Formula  Symmetry  System  Theory  Remark  Result  experiment
tantalum pentoxide  Cmmm  (010) facet, 12.9-Å-thick slab  DFT (PBE)  -  E_vac − E_CBM 4.56 eV  Ta2O5 (phase not stated): electron affinity = 3.3 eV
PdNiSi2  P4mm  -  DFT (PBE)  doubtful: it includes the strain energy of another functional's geometry  heat of formation -0.40 eV/atom  -
TaNbC2  P4/mmm  neutral Ta-on-Nb antisite defect, supercell size: 32 atoms  DFT (PBEsol)  -  density of states N(E) averaged over approximately EF ± 0.4 eV 0.333 states/eV per atom  -
WGeSi  I4mm  Ga dopant on a Si site, 1 out of 9  DFT (PBE)  -  ΔE_sub 0.31 eV  -
SnSi3  R3m  neutral Sn vacancy defect, Si-rich environment, 28 atoms per supercell  DFT-LDA  doubtful: it includes the strain energy of another functional's geometry  E_f 3.84 eV  -
TaNb2N3  P-6m2  neutral N vacancy defect (next to 6 Nb), supercell size: 24 atoms  DFT (PBEsol)  -  density of states N(E) averaged over approximately EF ± 0.4 eV 0.299 states/eV per atom  -
Re3WS4Se4  R3m  -  rev-vdW-DF2  doubtful: it includes the strain energy of another functional's geometry  heat of formation -0.40 eV/atom  -
GaB2As3  Cm  neutral As vacancy defect (3-fold site), 30-atom cell, μi = μi(pure element)  MS2  doubtful: it includes the strain energy of another functional's geometry  E_f 2.74 eV  -
hcp Ru  P63/mmc  (10-10) surface, 4.7 Å film  r2SCAN meta-GGA  -  calculated E_gap 0.00 eV  bulk Ru (P63/mmc): band gap = 0 eV (a metal, no gap)
α-gallium oxide  -  -  SevenNet-l3i5 (machine-learned potential)  -  volume per atom 10.1 A^3/atom  Ga2O3 (C2/m): volume = 10.44 Å³/atom (273 K, diffraction)
La4Ti3O12  R-3  neutral Ti-on-La antisite (9-fold site), 38-atom cell, from the pure elements  DFT (PBE)  -  E_f 3.26 eV  -
HZO  P21/m  neutral Hf vacancy defect, supercell size: 24 atoms  DFT (PBE)  doubtful: the run may have ended in a false, metastable or unconverged electronic or spin state  total spin moment per cell 2.036 μB; maximum atom-resolved spin moment 0.511 μB  -
gallium selenide  -  sheet  HSE06@PBE  -  calculated widest DOS gap near the Fermi level EF 2.800 eV; calculated highest occupied to lowest unoccupied eigenvalue gap 2.800 eV  -
AlBN2  P3m1  -  HSE06@PBE  -  calculated E_gap 5.56 eV  -
CdHgZnS3  Cm  -  PET-OMat-S (machine-learned potential)  -  minimum optical phonon frequency ω_min at the Γ point (imaginary modes negative) 36.36 cm^-1  -
SiO2  -  (100) film, about 8 Å thick, with Se for the outermost O  DFT (PBEsol)  -  E_vac − E_CBM 2.38 eV  -
SnGe3Si2N8  Pm  neutral Cu interstitial, 28-atom cell  DFT (PBE)  -  total spin moment per cell 1 μB; maximum atom-resolved spin moment 0.425 μB  -
Pb2CaWO6  I4/m  -  MACE-MPA-0 (machine-learned potential)  -  volume per atom 14.7 A^3/atom  -
WMoSi4  Cmmm  (010) facet, 3.9-Å-thick slab  DFT (PBE)  -  mean nearest-neighbour (NN) spacing 2.514 Å; distance between the top and bottom atomic planes of the slab 2.474 Å; minimum nearest-neighbour distance 2.474 Å  -
MgZnO2  R-3m  (10-10) facet, 5.3-Å-thick slab  HSE06@PBE  -  ionization potential (IP) 6.25 eV  -
Mg3Ru2  P4132  (001) facet, 6.9-Å-thick slab  PET-MAD-S 1.6 (machine-learned potential)  -  E_surf 1.56 J/m^2  -
TiSnS3Se  Ima2  neutral Sn vacancy defect, supercell size: 24 atoms  DFT (PBEsol)  -  density of states N(E) averaged over approximately EF ± 0.4 eV 0.250 states/eV per atom  -
C15 yttrium dialuminide  -  La dopant on an Y site, 1 out of 8  r2SCAN meta-GGA  doubtful  density of states N(E) averaged over approximately EF ± 0.4 eV 0.462 states/eV per atom  -
InAlPAs  R3m  (11-20) facet, 10.1-Å-thick slab  DFT-LDA  -  mean nearest-neighbour (NN) spacing 2.415 Å; distance between the top and bottom atomic planes of the slab 8.954 Å; minimum nearest-neighbour distance 2.330 Å  -